Measurements on unstrained Cu2O (Pn-3m) find a volume of 12.96 Å³/atom (diffraction). We ran CHGNet 0.3.0 (machine-learned potential) on dicopper oxide [Pn$\bar{3}$m] (+2.4% equibiaxial strain in (001)) and found that its volume per atom is 13 A^3/atom. We ran SevenNet-0 (machine-learned potential) on tantalum tin sulfide (TaSnS$_{4}$) [P2/m] (remark: doubtful: it includes the strain energy of another functional's geometry) and found that its ΔE$_{f}$ is -0.7 eV per atom. When the Nb-Mn-Al compound Nb$_{3}$Mn$_{8}$Al [P3m1] is calculated with DFT (PBEsol), the total magnetic moment per atom is 0.1 μB/atom. We ran PET-OMAD-S (machine-learned potential) on PtAu [P4/mmm] (-0.5% biaxial strain in the (110) plane) and found that its volume per atom is 16 A^3/atom. When KLaRu2O6 [Amm2] (+2.4% biaxial strain in the (001) plane) is calculated with DFT (PBEsol) (remark: without LO-TO splitting), the highest Γ-point phonon frequency is 704 cm-1. We ran DFT (PBEsol) on α-quartz silicon(IV) oxide (-1.5% equibiaxial strain in (11$\bar{2}$0)) and found that its strain energy is 1.932 meV atom⁻¹ and its mean in-plane normal stress in the tension-positive convention is -1.426 GPa. We ran rev-vdW-DF2 on molybdenum rhenium telluride (MoReTe$_{4}$) [P$\bar{6}$m2] (external pressure of 3 GPa) (remark: doubtful) and found that its total magnetic moment per atom is 0.0 μB/atom. We ran PET-OMat-S (machine-learned potential) on the Sr-Ca-Mn-Bi compound SrCaMn$_{2}$Bi$_{4}$ [P4mm] (uniaxially strained by -2.4% along [100]) (remark: not the ground state) and found that its strain energy is 2.419 meV atom⁻¹ and its uniaxial stress σ (positive in tension) is -1.026 GPa. When NbPt2Te6 [C2/m] is calculated with PBE+D3(BJ), the calculated density is 9.057 g/cc, the nearest-neighbor distance averaged over all atoms is 2.721 Å, the length of lattice vector a is 13.44 Å, the cell parameter along the b axis is 3.887 Å, the lattice constant c is 8.818 Å and the angle β between the conventional lattice vectors a and c is 96.27 °. When MnSe [P63mc] is calculated with r2SCAN meta-GGA (remark: not the ground state), the total magnetic moment per atom is 2.5 μB/atom. Experiment gives BN (F-43m) a volume of 5.91 Å³/atom (diffraction). We ran r²SCAN+rVV10 on boron nitride [P$\bar{6}$m2] and found that its volume per atom is 9 A^3/atom. We ran r2SCAN meta-GGA on the Ir-Rh-Cu compound IrRhCu$_{6}$ [P$\bar{6}$m2] and found that its DOS within ~0.2 eV of E$_{F}$ is 0.835 states/eV per atom. We ran PBE+D3(BJ) on AlB$_{3}$N$_{3}$P [Pmm2] and found that its volume per atom is 11 A^3/atom. When SnSSe [P$\bar{3}$m1] (in the unit cell of WSSe) is calculated with DFT-LDA, the DOS within ~0.2 eV of E$_{F}$ is 0.514 states/eV per atom. When a two-dimensional (2D) nanosheet of ordered W$_{0.5}$Mo$_{0.5}$O$_{3}$ (ε$_{biax}$ = +1% in plane) is calculated with PET-MAD-S 1.6 (machine-learned potential), the strain energy is 3.032 meV atom⁻¹ and the average in-plane stress σ$_{2D}$ (+ tensile, − compressive) is 2.764 N/m. Measurements on Al (Fm-3m) find a Poisson's ratio of 0.34. Measurements on Al (fcc, Fm-3m) find a transverse speed of sound of 3100 m/s, or 3.1 km/s (293 K). Measurements on Al (phase not stated) find a longitudinal speed of sound of 6.42 km/s (298 K, orientation average). When hexagonal close-packed aluminium is calculated with DFT (PBE), the elastic tensor component C$_{13}$ is 49.82 GPa, the elastic tensor component C$_{33}$ is 114.9 GPa, the elastic tensor component C$_{44}$ is 12.27 GPa, the VRH Poisson's ratio is 0.369, the speed of sound (longitudinal, polycrystalline) is 6.239 km s⁻¹ and the S-wave velocity of the polycrystalline material is 2.845 km s⁻¹.